Simulation summary

PbMgZn2Te4 in #156 | HSE06 hybrid DFT | mass density 5.320 g cm⁻³ | average nearest-neighbor distance 2.766 angstrom | unit-cell edge length a 4.449 angstrom | c lattice constant 15.89 angstrom | mean bond length between the Mg site and its 4 nearest neighbours 2.763 angstrom
H4SnNCl3 in R3 | HSE06 hybrid DFT | mass density 2.164 g cm⁻³ | average nearest-neighbor distance 1.604 angstrom | unit-cell edge length a 7.419 angstrom | c lattice constant 11.74 angstrom | mean first-shell distance at the Cl site 2.245 angstrom
Y6WSe12 in #148 | r2SCAN meta-GGA | mass density 5.462 g cm⁻³ | average nearest-neighbor distance 2.680 angstrom | unit-cell edge length a 12.25 angstrom | c lattice constant 11.68 angstrom | mean first-shell distance at the Se site 2.788 angstrom
ordered Mg0.2Hg0.8S0.2Se0.8 in #160 | r2SCAN meta-GGA | mass density 6.906 g cm⁻³ | average nearest-neighbor distance 2.615 angstrom | unit-cell edge length a 4.313 angstrom | c lattice constant 52.60 angstrom | mean bond length between the Hg site and its 4 nearest neighbours 2.651 angstrom
C7H3F2Bi in #11 | r²SCAN+D3(BJ) | mass density 3.197 g cm⁻³ | average nearest-neighbor distance 1.298 angstrom | unit-cell edge length a 3.499 angstrom | cell parameter along the b axis 7.535 angstrom | c lattice constant 13.20 angstrom | conventional unit-cell parameter β 94.02 °
beta-B2O3 | DFT (PBEsol) | mass density 3.078 g cm⁻³ | average nearest-neighbor distance 1.429 angstrom | unit-cell edge length a 7.840 angstrom | cell parameter along the b axis 4.630 angstrom | c lattice constant 4.139 angstrom | shortest interatomic distance involving B 1.382 angstrom; vs experimental value: density 3.11 g/cm³ (B2O3-II), a = 7.804 Å (powder X-ray diffraction, on the paper's own axes)
MnRu8Pt2Pd in #38 | r2SCAN meta-GGA (remark: not the ground state) | mass density 13.52 g cm⁻³ | average nearest-neighbor distance 2.666 angstrom | unit-cell edge length a 3.830 angstrom | cell parameter along the b axis 5.383 angstrom | c lattice constant 16.21 angstrom | mean bond length between the Ru site and its 12 nearest neighbours 2.698 angstrom
Eu3SnZnTe5 in R3m | DFT (PBEsol) | mass density 6.969 g cm⁻³ | average nearest-neighbor distance 3.097 angstrom | unit-cell edge length a 4.399 angstrom | c lattice constant 54.51 angstrom | mean bond length between the Eu site and its 6 nearest neighbours 3.179 angstrom
HfAu4 in #87 | r2SCAN meta-GGA | mass density 18.01 g cm⁻³ | average nearest-neighbor distance 2.856 angstrom | unit-cell edge length a 6.650 angstrom | c lattice constant 4.030 angstrom | mean bond length between the Hf site and its 12 nearest neighbours 2.917 angstrom
Nb8Te3 in #166 | r²SCAN+rVV10 | mass density 8.610 g cm⁻³ | average nearest-neighbor distance 2.819 angstrom | unit-cell edge length a 3.292 angstrom | c lattice constant 69.43 angstrom | mean first-shell distance at the Nb site 2.815 angstrom
Ti6CoPd in #200 | DFT (PBEsol) | mass density 6.290 g cm⁻³ | average nearest-neighbor distance 2.481 angstrom | unit-cell edge length a 4.925 angstrom | mean bond length between the Co site and its 12 nearest neighbours 2.737 angstrom
MnCoFe2Ni2 in P2/m | DFT (PBEsol) | mass density 9.059 g cm⁻³ | average nearest-neighbor distance 2.435 angstrom | unit-cell edge length a 4.267 angstrom | cell parameter along the b axis 2.446 angstrom | c lattice constant 6.023 angstrom | conventional unit-cell parameter β 90.56 °
CoPtCu3Al3 in #99 | r2SCAN meta-GGA | mass density 8.671 g cm⁻³ | average nearest-neighbor distance 2.509 angstrom | unit-cell edge length a 2.943 angstrom | c lattice constant 11.62 angstrom | mean first-shell distance at the Cu site 2.701 angstrom
Ti6Co5Fe in #71 | r2SCAN meta-GGA | mass density 6.627 g cm⁻³ | average nearest-neighbor distance 2.578 angstrom | unit-cell edge length a 4.223 angstrom | cell parameter along the b axis 5.975 angstrom | c lattice constant 12.67 angstrom | mean bond length between the Fe site and its 8 nearest neighbours 2.575 angstrom
LaNi4Al3 in R-3m | r2SCAN meta-GGA | mass density 6.280 g cm⁻³ | average nearest-neighbor distance 2.474 angstrom | unit-cell edge length a 4.030 angstrom | c lattice constant 25.64 angstrom | mean first-shell distance at the Ni site 2.579 angstrom
Pb2Sn2MgSe5 in #160 | r2SCAN meta-GGA | mass density 6.619 g cm⁻³ | average nearest-neighbor distance 2.958 angstrom | unit-cell edge length a 4.222 angstrom | c lattice constant 52.22 angstrom | mean bond length between the Se site and its 6 nearest neighbours 2.998 angstrom
PdCu2Sn4 in #166 | r2SCAN meta-GGA | mass density 8.224 g cm⁻³ | average nearest-neighbor distance 2.675 angstrom | unit-cell edge length a 4.281 angstrom | c lattice constant 27.03 angstrom | mean bond length between the Pd site and its 8 nearest neighbours 2.734 angstrom
CoP2O6 in #162 | r2SCAN meta-GGA (remark: not the ground state) | mass density 4.648 g cm⁻³ | average nearest-neighbor distance 1.743 angstrom | unit-cell edge length a 4.480 angstrom | c lattice constant 4.457 angstrom | mean bond length between the P site and its 6 nearest neighbours 1.697 angstrom
ReSSe in #8 | r²SCAN+D3(BJ) | mass density 8.600 g cm⁻³ | average nearest-neighbor distance 2.406 angstrom | unit-cell edge length a 12.75 angstrom | cell parameter along the b axis 3.178 angstrom | c lattice constant 9.884 angstrom | conventional unit-cell parameter β 120.7 °
Ag3AuSb4Te4 in #2, P-1 order with 50% unlike pairs | DFT (PBEsol) | mass density 7.928 g cm⁻³ | average nearest-neighbor distance 2.783 angstrom | unit-cell edge length a 8.718 angstrom | cell parameter along the b axis 8.734 angstrom | c lattice constant 10.43 angstrom
CFN in #59 | rVV10 | mass density 1.477 g cm⁻³ | average nearest-neighbor distance 1.200 angstrom | cell parameter along the b axis 4.436 angstrom | c lattice constant 5.348 angstrom | mean first-shell distance at the F site 1.268 angstrom
Au in Fm-3m, -2.4% uniaxial strain along [110] | r2SCAN meta-GGA | mass density 18.65 g cm⁻³ | average nearest-neighbor distance 2.848 angstrom | smallest first-neighbour distance of gold 2.848 angstrom; vs experimental value: unstrained Au (Fm-3m): density 19.3 g/cm³ (pure)
ordered Ba0.5Sr0.5Ge2O3 in #38 | HSE06 hybrid DFT | mass density 4.862 g cm⁻³ | average nearest-neighbor distance 2.001 angstrom | unit-cell edge length a 7.741 angstrom | cell parameter along the b axis 6.037 angstrom | c lattice constant 8.938 angstrom | mean bond length between the Ge site and its 3 nearest neighbours 1.887 angstrom
TbTeF in #129 | DFT (PBEsol) | mass density 8.350 g cm⁻³ | average nearest-neighbor distance 2.692 angstrom | unit-cell edge length a 4.016 angstrom | c lattice constant 7.535 angstrom | mean bond length between the Te site and its 13 nearest neighbours 3.339 angstrom